When cinnabar-type mercury telluride is calculated with GGA-PBE, the calculated largest energy gap near the Fermi level is 0.615 eV and the calculated E_gap (HOMO-LUMO) is 0.615 eV. In the lab, HgTe (zincblende, F-43m) shows a band gap of 0.0 eV (298 K, zero-gap, direct). When a neutral O vacancy (V_O) (site 2 of 6) in Al3 Ga1 O6 (Cm) (30-site supercell) is calculated with HSE06@PBE, the calculated largest energy gap near the Fermi level is 3.306 eV and the calculated E_gap (HOMO-LUMO) is 3.306 eV. In the lab, Al3 Ga1 O6 (alloy, R-3c) shows a band gap of 7.88 eV (film, XPS energy-loss onset). We ran PBE0@PBE on ilmenite-type magnesium metastannate (R-3) and found that its calculated largest energy gap near the Fermi level is 5.134 eV and its calculated E_gap (HOMO-LUMO) is 5.134 eV. Experimentally, MgSnO3 (phase not stated) has an optical gap of 3.38 eV (film, direct allowed, spray-deposited from 1:1 Mg:Sn solution, annealed at 500 C, Tauc plot). When Si substituting for Ga in Al3GaSb2As2 (Fmm2) (1 in 4) is calculated with PBE+D3, the calculated largest energy gap near the Fermi level is 0.248 eV and the calculated E_gap (HOMO-LUMO) is 0.000 eV.